DFT results

We ran r²SCAN+D3(BJ) on monoclinic HfTa₂Pt₂S₁₀ (C2/m) (external pressure of 1.5 GPa) and found that its reflectance (589 nm) is 37.60 %, its refractive index at a wavelength of 589 nm is 3.222, its optical constant k at λ = 589 nm is 1.682, its refractive index at a wavelength of 193 nm is 2.074 and its optical constant k at λ = 193 nm is 1.578. We ran HSE06 on orthorhombic Ti₂ZnGa₃ (Cmmm) (-0.5% strain applied along the [100] axis) and found that its calculated band-gap energy is 0.00 eV. When rhombohedral C₄Cl₃CoO₄Pb (R3) (constrained to the C₄Cl₃CoO₄Ge lattice) is calculated with HSE06+D3 (remark: doubtful), the hole conductivity effective mass (directional harmonic mean) is 3.308 m0. We ran HSE06 on Na2Cu2CrTe4 (C2/m) (remark: doubtful: it includes the strain energy of another functional's geometry) and found that its formation energy is -0.56 eV atom⁻¹. When triclinic Ag₂ZnBr₂I₂ (P1) is calculated with GFN1-xTB (tight binding), the electron effective mass is 0.53 m0. We ran PET-OMat-S (machine-learned potential) on B-type Sc₂O₃ (C2/m) (external pressure of 3 GPa) and found that its volume per atom is 11.2 Å³ per atom. As measured, Sc2O3 (Ia-3) at ambient pressure has a volume of 11.89 Å³/atom (296 K, diffraction). When hexagonal TiCrP (P6̄2m) is calculated with LAK, the electronic density of states near the Fermi level (within about 0.2 eV) is 0.503 states/eV per atom. We ran CHGNet 0.3.0+D3(BJ) (machine-learned potential) on rhombohedral Sc₅CuSe₆S₂ (R3m) (+1% (0001) biaxial strain) and found that its volume per atom is 22.8 Å³ per atom. We ran rSCAN on trigonal ordered In₀.₇₅Ga₀.₁₂₅Al₀.₁₂₅N (P3m1) (+2.4% (0001) biaxial strain) and found that its hole conductivity effective mass (directional harmonic mean) is 0.247 m0. We ran PBEsol on monoclinic ordered Hf₀.₅Zr₀.₅Mo₂O₈ (C2) (+1% (001) biaxial strain) (remark: doubtful) and found that its hole conductivity effective mass (directional harmonic mean) is 2.109 m0. We ran OFR2 on tetragonal PdIn₅ (P4/mmm) (+1.5% strain applied along the [110] axis) and found that its electronic density of states near the Fermi level (within about 0.2 eV) is 0.381 states/eV per atom. When tetragonal ordered Ga₀.₂Al₀.₈N (I4̄) (+1% strain applied along the [110] axis) is calculated with PET-OMat-S (machine-learned potential), the ΔE vs. the undeformed cell is 0.912 meV/atom and the uniaxial stress σ (positive in tension) is 2.629 GPa. We ran WC on ZrTaGaC (P-3m1) and found that its electronic density of states near the Fermi level (within about 0.2 eV) is 0.295 states/eV per atom. When monoclinic PdTeO₃ (P2₁/m) (-1% (001) biaxial strain) is calculated with HSE06, the calculated band-gap energy is 1.89 eV. We ran r²SCAN on rhombohedral Ga₃B₄As₄Sb₃ (R3m) and found that its density ρ is 5.612 g cm⁻³, its nearest-neighbor distance averaged over all atoms is 2.224 Å, its a-axis length is 3.312 Å, its c-axis lattice parameter is 85.73 Å and its ⟨d⟩ from the B site to its 4 NNs is 2.089 Å. We ran PBEsol on rhombohedral Zr₂WTi₂C₅ (R3̄m) (external pressure of 16 GPa) and found that its volume per atom is 10.5 Å³ per atom.